First-principles data

Calculations on Ti substituting for Si in hexagonal WSi2 (space group P6222) (1 in 18) with GGA-PBEsol yield a computed HOMO-LUMO energy gap ΔE$_{HL}$ of 0.000 eV. Calculations on Cu$_{3}$AsS$_{4}$ (space group P$\bar{4}$3m) with HSE yield a DOS within ~0.4 eV of E$_{F}$ of 0.139 states/eV per atom. Calculations on the (110) surface of TaV2Ru (space group F-43m) (8.6 Å film) with r²SCAN yield a vacuum work function of 4.65 eV. With HSE12s, we obtain for Ag$_{4}$Hg$_{2}$SiGeSe$_{4}$Te$_{4}$ (space group C2) a computed E$_{gap}$ of 1.02 eV. With BEEF-vdW, we obtain for a two-dimensional structure of InSbTe$_{2}$ (space group P2$_{1}$/m) (1-layer slab) an energy of cleavage of 0.29 J m⁻². Calculations on TiRhAs (space group P$\bar{6}$2m) with PET-OMAD-S (machine-learned potential) yield a volume per atom of 14.8 A^3/atom. Experimentally, TiRhAs (Pnma) has a volume of 14.88 Å³/atom (diffraction). Calculations on a sheet of WMoS3Se (space group C2/m) (1 layer) with rVV10 yield an average electron effective mass of 0.45 m0. With r²SCAN, we obtain for $\mathrm{Cd_{In}}$ (site 2 of 2) in TlInBr$_{3}$ (space group R3) (sublattice concentration 1/6) a lattice parameter along the a axis of 7.865 Å, a lattice parameter c of 19.91 Å, a mean dopant–neighbour distance over the 6 closest atoms of 2.794 Å and a volume change per atom of -3.013 %.